With r2SCAN, we obtain for LaBiFe2O6 (space group R3) (-1.6% biaxial strain in the (0001) plane) a lattice constant a of 5.515 Å, a lattice constant c of 13.89 Å, a density of 7.563 g/cm³, a mean distance to the nearest neighbour of 2.035 Å, a shortest distance from Bi to its first shell of neighbours of 2.336 Å and a longest distance from Bi to its first shell of neighbours of 2.400 Å.
Calculations on CuPt-ordered InGaSb2 (space group R3m) with PBEsol yield a lattice constant a of 4.468 Å, a lattice constant c of 21.94 Å, a density of 5.623 g/cm³, a mean distance to the nearest neighbour of 2.695 Å, a shortest distance from Sb to its first shell of neighbours of 2.647 Å and a longest distance from Sb to its first shell of neighbours of 2.818 Å.
In the lab, unstrained CaI2 (P-3m1) shows a density of 3956 kg/m³ (298 K). With PBEsol, we obtain for orthorhombic calcium iodide CaI2 (space group No. 58) (under uniaxial strain of -0.8% in the [010] direction) a lattice constant a of 7.039 Å, a lattice constant b of 7.424 Å, a lattice constant c of 4.560 Å, a density of 4.096 g/cm³, a mean distance to the nearest neighbour of 3.089 Å and a shortest distance from I to its first shell of neighbours of 3.089 Å.
With LDA, we obtain for monoclinic ordered Mg0.4Zn0.6O (space group No. 8) (under uniaxial strain of +1.5% in the [100] direction) a lattice constant a of 10.70 Å, a lattice constant b of 3.201 Å, a lattice constant c of 7.813 Å, a density of 4.684 g/cm³, a mean distance to the nearest neighbour of 1.951 Å and a shortest distance from Zn to its first shell of neighbours of 1.952 Å.
With PBEsol, we obtain for tetragonal manganese zinc telluride MnZnTe2 (space group No. 115) (+0.75% (001) biaxial strain) a lattice constant a of 4.317 Å, a lattice constant c of 6.134 Å, a density of 5.455 g/cm³, a mean distance to the nearest neighbour of 2.643 Å, a shortest distance from Te to its first shell of neighbours of 2.639 Å and a longest distance from Te to its first shell of neighbours of 2.657 Å.
Calculations on orthorhombic platinum germanide Pt3Ge2 (space group No. 63) (under uniaxial strain of -2.4% in the [010] direction) with PBEsol yield a lattice constant a of 3.504 Å, a lattice constant b of 11.88 Å, a lattice constant c of 7.649 Å, a density of 15.24 g/cm³, a mean distance to the nearest neighbour of 2.545 Å and a shortest distance from Pt to its first shell of neighbours of 2.508 Å.
Calculations on trigonal intermetallic Ag2CoAl (space group No. 156) (at 2.5 GPa) with PBEsol yield a lattice constant a of 2.786 Å, a lattice constant c of 8.526 Å, a density of 8.738 g/cm³ and a mean distance to the nearest neighbour of 2.552 Å.
With PBE, we obtain for tetragonal copper thallium oxide CuTlO2 (space group No. 123) (at 12 GPa) a lattice constant a of 3.913 Å, a lattice constant c of 3.179 Å, a density of 10.23 g/cm³, a mean distance to the nearest neighbour of 2.097 Å and a mean distance from the Tl site to its 8 nearest neighbours of 2.521 Å.
With PBEsol, we obtain for trigonal intermetallic Fe2PdMn (space group No. 156) (remark: not the ground state; doubtful) a lattice constant a of 2.561 Å, a lattice constant c of 8.134 Å, a density of 9.812 g/cm³, a mean distance to the nearest neighbour of 2.424 Å, a shortest distance from Mn to its first shell of neighbours of 2.341 Å and a longest distance from Mn to its first shell of neighbours of 2.625 Å.
Experiment gives unstrained BaSe3 (BaS3 type, P-421m) a = 7.28, c = 4.25 Å (X-ray powder diffraction) and a density of 5.52 g/cm³ (X-ray powder diffraction). Calculations on tetragonal barium selenide BaSe3 (space group No. 113) (+0.75% (001) biaxial strain) with r2SCAN yield a lattice constant a of 7.410 Å, a lattice constant c of 4.260 Å, a density of 5.314 g/cm³, a mean distance to the nearest neighbour of 2.635 Å, a shortest distance from Ba to its first shell of neighbours of 3.391 Å and a longest distance from Ba to its first shell of neighbours of 4.260 Å.
With PBEsol, we obtain for BeCd3S2Se2 (space group P3m1) (-0.5% biaxial strain in the (11-20) plane) a lattice constant a of 4.018 Å, a lattice constant c of 13.39 Å, a density of 5.014 g/cm³, a mean distance to the nearest neighbour of 2.399 Å, a shortest distance from S to its first shell of neighbours of 2.069 Å and a longest distance from S to its first shell of neighbours of 2.508 Å.
With PBE, we obtain for trigonal Zn6S5Se (space group No. 156) a lattice constant a of 3.881 Å, a lattice constant c of 19.05 Å, a density of 4.222 g/cm³ and a mean distance to the nearest neighbour of 2.365 Å.
With PBE+U, we obtain for orthorhombic rubidium thallium nickel oxide RbTlNiO2 (space group No. 66) a lattice constant a of 10.02 Å, a lattice constant b of 11.39 Å and a lattice constant c of 6.802 Å.
Calculations on trigonal PtSeTe (space group No. 156) (at 1 GPa) with PBE+D3(BJ) yield a lattice constant a of 3.910 Å, a lattice constant c of 4.845 Å, a density of 10.40 g/cm³, a mean distance to the nearest neighbour of 2.604 Å, a shortest distance from Se to its first shell of neighbours of 2.582 Å and a longest distance from Se to its first shell of neighbours of 2.582 Å.
Calculations on tetragonal ordered RbCl0.5Br0.5 (space group No. 123) (-1.5% (001) biaxial strain) with PBE yield a lattice constant a of 4.037 Å, a lattice constant c of 8.240 Å, a density of 3.541 g/cm³, a mean distance to the nearest neighbour of 3.499 Å, a shortest distance from Cl to its first shell of neighbours of 3.478 Å and a longest distance from Cl to its first shell of neighbours of 3.478 Å.
With PBE, we obtain for MgCd5S3Te3 (space group Pm) (+1.2% biaxial strain in the (001) plane) a lattice constant a of 7.695 Å, a lattice constant b of 4.459 Å, a lattice constant c of 10.64 Å, a density of 4.848 g/cm³, a mean distance to the nearest neighbour of 2.630 Å and a shortest distance from Mg to its first shell of neighbours of 2.487 Å.
Experimentally, unstrained FeSe (P4/nmm) has a = 3.76 Å (bulk in-plane lattice constant) and a density of 6.7 g/cm³ (300 K). With rev-vdW-DF2, we obtain for tetragonal iron selenide FeSe (space group No. 129) (-0.5% (001) biaxial strain) (remark: doubtful) a lattice constant a of 3.624 Å, a lattice constant c of 5.498 Å, a density of 6.199 g/cm³, a mean distance to the nearest neighbour of 2.299 Å, a shortest distance from Se to its first shell of neighbours of 2.299 Å and a longest distance from Se to its first shell of neighbours of 2.299 Å.
With PBE, we obtain for NbRh2 (space group P6422) (at 4.5 GPa) a lattice constant a of 4.829 Å, a lattice constant c of 6.777 Å, a density of 10.87 g/cm³, a mean distance to the nearest neighbour of 2.646 Å and a mean distance from the Rh site to its 10 nearest neighbours of 2.736 Å.
In experiments on unstrained InAs (F-43m), the density is 5.66 g/cm³ (300 K). In experiments on unstrained InAs (wurtzite, P63mc), a = 4.274 Å. Calculations on wurtzite InAs (space group P63mc) (-1.5% biaxial strain in the (0001) plane) with PBE yield a lattice constant a of 4.303 Å, a lattice constant c of 7.232 Å, a density of 5.433 g/cm³, a mean distance to the nearest neighbour of 2.655 Å, a shortest distance from In to its first shell of neighbours of 2.655 Å and a longest distance from In to its first shell of neighbours of 2.681 Å.
With PBEsol, we obtain for YInSc2O6 (space group R32) (at 4 GPa) a lattice constant a of 5.526 Å, a lattice constant c of 13.52 Å, a density of 5.427 g/cm³, a mean distance to the nearest neighbour of 2.055 Å, a shortest distance from Y to its first shell of neighbours of 2.132 Å and a longest distance from Y to its first shell of neighbours of 2.132 Å.
With r2SCAN, we obtain for orthorhombic calcium strontium titanium oxide CaSrTi2O6 (space group No. 38) (-3% (001) biaxial strain) a lattice constant a of 7.502 Å, a lattice constant b of 5.331 Å, a lattice constant c of 5.673 Å, a density of 4.676 g/cm³, a mean distance to the nearest neighbour of 1.991 Å and a shortest distance from Ti to its first shell of neighbours of 1.843 Å.
Experiment gives Rb2Se3 (Cmc21) a = 7.856, b = 10.858, c = 7.977 Å (diffraction, on the paper's own axes). Calculations on orthorhombic rubidium selenide Rb2Se3 (space group No. 36) (under uniaxial strain of -2.25% in the [010] direction) with PBEsol yield a lattice constant a of 7.652 Å, a lattice constant b of 10.74 Å, a lattice constant c of 7.772 Å, a density of 4.242 g/cm³, a mean distance to the nearest neighbour of 2.798 Å and a shortest distance from Rb to its first shell of neighbours of 3.338 Å.
With PBE+U, we obtain for tetragonal intermetallic Mg8GdNi4 (space group No. 139) a lattice constant a of 9.255 Å and a lattice constant c of 5.368 Å.
With PBEsol, we obtain for orthorhombic intermetallic Mn4NiZn5 (space group No. 65) a lattice constant a of 4.124 Å, a lattice constant b of 20.59 Å, a lattice constant c of 2.921 Å, a density of 8.108 g/cm³, a mean distance to the nearest neighbour of 2.504 Å and a shortest distance from Mn to its first shell of neighbours of 2.529 Å.
Calculations on trigonal MoVTe2Se2 (space group No. 156) with rev-vdW-DF2 yield a lattice constant a of 3.435 Å, a lattice constant c of 13.29 Å, a density of 6.850 g/cm³, a mean distance to the nearest neighbour of 2.585 Å, a shortest distance from Mo to its first shell of neighbours of 2.556 Å and a longest distance from Mo to its first shell of neighbours of 2.725 Å.
Calculations on trigonal ordered Cd0.5Hg0.5S (space group No. 156) (under uniaxial strain of -1% in the [11-20] direction) with PBEsol yield a lattice constant a of 4.152 Å, a lattice constant c of 13.55 Å, a density of 6.238 g/cm³, a mean distance to the nearest neighbour of 2.533 Å, a shortest distance from S to its first shell of neighbours of 2.526 Å and a longest distance from S to its first shell of neighbours of 2.549 Å.
Calculations on monoclinic ordered GaP0.75As0.25 (space group No. 8) with PBE yield a lattice constant a of 13.04 Å, a lattice constant b of 3.936 Å, a lattice constant c of 6.812 Å, a density of 4.308 g/cm³, a mean distance to the nearest neighbour of 2.392 Å and a β of the conventional cell of 100.1 °.
Calculations on trigonal copper platinum chromium fluoride CuPtCrF6 (space group No. 163) with PBE+U yield a lattice constant a of 5.411 Å and a lattice constant c of 9.556 Å.
Calculations on a sheet of WSeTe (+0.5% uniaxial strain along a shortest lattice vector) with PBEsol yield a lattice constant a of 3.397 Å, a lattice constant b of 5.824 Å, a mean distance to the nearest neighbour of 2.583 Å, a height between the outermost atoms of 3.764 Å, a shortest distance from W to its first shell of neighbours of 2.521 Å and a longest distance from W to its first shell of neighbours of 2.714 Å.
In the lab, ScCuO2 (3-layer polytype, R-3m) at ambient pressure shows a = 3.223, c = 17.071 Å (powder X-ray diffraction). With PBEsol, we obtain for delafossite ScCuO2 (space group R-3m) (at 3 GPa) a lattice constant a of 3.178 Å, a lattice constant c of 16.95 Å, a density of 4.722 g/cm³, a mean distance to the nearest neighbour of 1.881 Å, a shortest distance from Cu to its first shell of neighbours of 1.809 Å and a longest distance from Cu to its first shell of neighbours of 1.809 Å.
Calculations on tetragonal lanthanum nickel germanide LaNi9Ge4 (space group No. 140) with PBE yield a lattice constant a of 7.988 Å and a lattice constant c of 11.77 Å.
Calculations on rhombohedral SrLi4CTe (space group No. 160) (at 3 GPa) with PBE yield a lattice constant a of 4.150 Å, a lattice constant c of 23.57 Å, a density of 3.613 g/cm³, a mean distance to the nearest neighbour of 2.399 Å, a shortest distance from Sr to its first shell of neighbours of 2.694 Å and a longest distance from Sr to its first shell of neighbours of 3.383 Å.